Simulation summary

According to GGA-PBEsol, the (110) facet of Ta-Au-Al compound Ta2AuAl (P4mm) (film 8.0 angstroms in thickness) has a calculated band gap of 0.00 eV.
According to PBEsol+SOC, the Ca-Mg-Gd compound CaMg6Gd (P-6m2) has a calculated band gap of 0.00 eV.
At the r²SCAN level, the (100) facet of Ti-Co-Ni-Zn compound TiCoNiZn (I-4m2) (film 3.8 angstroms in thickness) shows a calculated band gap of 0.00 eV.
According to HSEsol, the (010) surface of Ca2SnSe4 (Pbam) (5.8 Å film) has a calculated band gap of 1.73 eV.
At the r²SCAN level, the Rh-Pt-Ni compound RhPtNi2 (P4mm) shows a calculated band gap of 0.00 eV.
According to r²SCAN, the (001) surface of Ti3Nb2C4 (C2/m) (13.1 Å film) has a calculated band gap of 0.00 eV.
According to r2SCAN+SOC, the (100) facet of Nb-Cu compound NbCu2 (I4/mmm) (film 6.8 angstroms in thickness) has a calculated band gap of 0.00 eV.
According to r2SCAN+SOC, the (100) surface of CaPd2In7 (I4/mmm) (9.2 Å film) has a calculated band gap of 0.00 eV.
At the r²SCAN level, the (11-20) facet of Co-Ni-Cu compound Co4NiCu (P3m1) (film 7.4 angstroms in thickness) shows a calculated band gap of 0.00 eV.
According to HSE, Ag2Au2Sn (Cm) has a calculated band gap of 0.00 eV.
According to HSE, NiCo2Ge2 (nickel cobalt germanide) (P-6m2) (remark: not the ground state) has a calculated band gap of 0.00 eV.
According to r²SCAN, GaAl4PAs4 (010) (Cm) (film 4.0 angstroms in thickness) has a calculated band gap of 2.35 eV.
According to HISS+SOC, the (11-20) surface of Al5As3Sb2 (R3m) (4.1 Å film) has a calculated band gap of 2.60 eV.
At the TM level, Ba2Ta5Nb3O12 (barium tantalum niobium oxide) (Fmmm) shows a calculated band gap of 0.00 eV.
At the r2SCAN+SOC level, the (100) facet of La-Ag-Sn compound La4Ag3Sn (I4/mmm) (film 13.5 angstroms in thickness) shows a calculated band gap of 0.00 eV.
According to HSE, a film, in (001) orientation, of La-Au-Ag compound La2Au4Ag3 (roughly 7 angstroms thick, using the ordered phase's crystallographic axes, outermost gold atoms replaced by platinum) has a calculated band gap of 0.00 eV.
At the vdW-DF3-opt2 level, the (100) surface of Ir3Zn (I4/mmm) (9.6 Å film) shows a calculated band gap of 0.00 eV.
At the HSE level, the (10-10) facet of Mg2NiSi (magnesium nickel silicide) (P63/mmc) (film 7.1 angstroms in thickness) shows a calculated band gap of 0.00 eV.
At the N12-SX level, ordered Ba0.5Sr0.5 (110) (I41/amd) (film 10.1 angstroms in thickness) shows a calculated band gap of 0.00 eV.
According to HSEsol, a film, in (010) orientation, of Ag2PdF4 (silver palladium fluoride) (roughly 9 angstroms thick, using the ordered phase's crystallographic axes, outermost fluorine atoms replaced by chlorine) has a calculated band gap of 2.89 eV.
At the HSE level, the (11-20) surface of InAl3As4 (P3m1) (4.1 Å film) shows a calculated band gap of 2.68 eV.
According to GGA-PBEsol, InRuCo2C (Cmmm) has a calculated band gap of 0.00 eV.
At the HSE level, an ultrathin sheet of tin dibromide (SnBr2) (P-3m1) (thickness of 2 layers) shows a calculated band gap of 2.84 eV. Measurements on bulk SnBr2 (Pnma) find a band gap of 3.4 eV.
According to evGW0@r2SCAN, the (100) facet of CaAl2Se4 (calcium aluminum selenide) (I422) (film 7.4 angstroms in thickness) has a calculated band gap of 5.35 eV.
At the LDA level, AgCdInS3 (silver cadmium indium sulfide) (Cm) shows a calculated band gap of 0.00 eV.
According to HSE, the (001) facet of dilithium oxide (Li2O) (P42/mnm) (film 9.2 angstroms in thickness) has a calculated band gap of 4.42 eV. When bulk Li2O (Fm-3m) is measured, the band gap is 8.0 eV (single crystal).
According to HSE03, a (10-10) film of Sc6MnAs2 (about 12 Å thick (on the ordered crystal's own axes), with Ti for the outermost Sc) has a calculated band gap of 0.00 eV.
According to HSEsol, Rb2PdSe2 (rubidium palladium selenide) (Immm) has a calculated band gap of 1.82 eV.
According to HSE, the (110) surface of SrB6 (Pm-3m) (8.9 Å film) has a calculated band gap of 0.00 eV. In the lab, bulk SrB6 (cubic hexaboride (CaB6 type), Pm-3m) shows a band gap of 1.0 eV (20 K, ARPES).
At the HSE level, Pb6Sn2Te5S3 (Cm) shows a calculated band gap of 0.64 eV.
At the vdW-DF-cx level, AgBiSF2 (Cmcm) shows a calculated band gap of 2.22 eV.
At the HSE level, the (001) surface of Au3CuIn (P21/c) (12.5 Å film) shows a calculated band gap of 0.00 eV.